Calculated properties

A15 Ta3Sb by PW91 → DOS within ~0.2 eV of EF 0.346 states/eV per atom
ordered W0.5Mo0.5 (P4/nmm, tetragonal) by EAM (force field) → volume 15.8 Å³/atom
barium silver antimonide BaAgSb (P63/mmc, hexagonal) by LDA → volume 29.4 Å³/atom; vs experimental value: volume = 30.99 Å³/atom (diffraction)
alpha-LiGaO2 (R-3m) by GW (G0W0@PBE) → computed direct band gap 6.355 eV; vs experimental value: LiGaO2 (orthorhombic, Pna21): band gap = 5.6 eV
NaCl-type BaS by GW (G0W0@PBEsol) → computed electronic band gap 3.48 eV; vs experimental value: band gap = 4.0 eV
AlBN2 (P-4m2, tetragonal), shear strain of +1.5% between the [001] and [100] directions by HSE06@PBE → computed electronic band gap 3.95 eV
zinc oxide ZnO (F-43m, cubic), -2% strain applied along the [001] axis by PBE+D3(BJ) → computed direct band gap 0.838 eV; vs experimental value: unstrained ZnO (zinc blende, F-43m): band gap = 3.27 eV
YB2 (P6/mmm), on the lattice of ScB2 by r2SCAN+rVV10 → computed electronic band gap 0.00 eV; vs experimental value: unstrained YB2 (phase not stated): band gap = 0 eV (metallic, no gap)
intermetallic AgIn (P-6m2, hexagonal) by r²SCAN → lowest ω_opt(Γ) (< 0 if imaginary) 71.50 1/cm, phonon-limited basal-plane resistivity at 300 K 13.24 μΩ·cm, phonon resistivity ρph parallel to c at T = 300 K 13.42 μΩ·cm, λ 0.618, electron MFP at 300 K 9.175 nm
HfTi3C4 (P4/mmm) by GGA-PBEsol → lowest ω_opt(Γ) (< 0 if imaginary) 150.1 1/cm, phonon-limited basal-plane resistivity at 300 K 18.94 μΩ·cm, phonon resistivity ρph parallel to c at T = 300 K 17.32 μΩ·cm, λ 0.229, electron MFP at 300 K 17.11 nm
tetragonal CsHF2 by LDA → effective mass of electrons 0.48 m₀
Ta3Al5 (P4/mmm) by GGA-PBEsol → lowest ω_opt(Γ) (< 0 if imaginary) 89.34 1/cm, phonon-limited basal-plane resistivity at 300 K 38.65 μΩ·cm, phonon resistivity ρph parallel to c at T = 300 K 56.64 μΩ·cm, electron MFP at 300 K 6.386 nm